- Zn6SSe3Te2 (P3m1), neutral Te vacancy (site 1 of 2), 36-atom cell, from the pure elements: MACE-MPA-0+D3(BJ) (machine-learned potential) defect formation energy 2.7 eV
- CuGaO2 (Pna21): HSE06 hybrid DFT theoretical band gap 1.3 eV [observed: band gap = 1.47 eV (powder, diffuse reflectance absorption edge)]
- CuP2 (copper diphosphide) (P21/c, #14): r2SCAN meta-GGA lattice constant a 5.769 Å, lattice constant b 4.792 Å, lattice constant c 7.506 Å, density 4.348 g/cm³, mean distance to the nearest neighbour 2.214 Å, β of the conventional cell 112.5 ° [observed: a = 5.8, b = 4.806, c = 7.526 Å (X-ray diffraction, on the paper's own axes), density = 4.2 g/cm³]
- (100)-oriented PdSeS surface (Pca21, #29), film 8.7 angstroms in thickness: DFT (PBE) (remark: doubtful: it includes the strain energy of another functional's geometry) surface energy 0.5 J/m²
- ordered Sn0.25Si0.75C (P3m1, #156), Sc_Sn, +1.5% biaxial strain in the (0001) plane (indexed on the ordered cell), 1 in 4: rSCAN (remark: doubtful: it includes the strain energy of another functional's geometry) substitution energy -0.9 eV
- W2Mo2Se7Te (P3m1): HSE06@PBE theoretical widest gap near the Fermi level 1.005 eV, theoretical gap between filled and empty levels 1.005 eV
- YGaAl2N4 (P-42m, #111), neutral V_Y, 32 atoms/cell: DFT (PBEsol) net spin moment of the cell 3 μB, largest spin moment on one atom 0.318 μB
- Sc3B5As8 (Pm): DFT (PBE) density of states within about 0.4 eV of the Fermi level 0.271 states/eV per atom
- CsRbSb2O6 (Fm-3m): DFT (PBEsol) lattice constant a 8.177 Å
- RuAl2 (I4/mmm), (100) surface, 9.4 Å film: DFT (PBE) (remark: doubtful: it includes the strain energy of another functional's geometry) surface energy 2.5 J/m²
- TiMnO3 (R3c), neutral Mn vacancy, 40-atom cell, from the pure elements: DFT (PBE) (remark: doubtful: it includes the strain energy of another functional's geometry) defect formation energy 1.4 eV
- BAs (boron monoarsenide) (Fmm2, #42): rVV10 volume 19 Å³ per atom [observed: BAs (F-43m): volume = 13.63 Å³/atom (diffraction)]
- (001)-oriented Al2SiO5 surface (Cmcm, #63), film 9.1 angstroms in thickness: DFT (PBEsol) ionization potential 8.0 eV
- ordered CdSe0.5Te0.5 (R3m, #160): HSE06@PBE theoretical smallest direct gap 0.910 eV
- (010)-oriented HfTaNbC3 surface (Imm2, #44), film 9.0 angstroms in thickness: DFT (PBEsol) surface energy 1.7 J/m²
- CdSe, (110) film, about 8 Å thick: DFT (PBEsol) work function 5.0 eV